C5H9NO6S (P-1): calculated and measured properties

Volume. Calculations give 9.612 Å³/atom with rVV10, 9.258 Å³/atom with PET-OMAD-S+D3(BJ) (machine-learned potential), 9.33 Å³/atom with r2SCAN+rVV10, 9.704 Å³/atom with HSE06+D3 and 9.443 Å³/atom with r2SCAN+D3(BJ). Measurements give 10.08 Å³/atom (295 K, diffraction).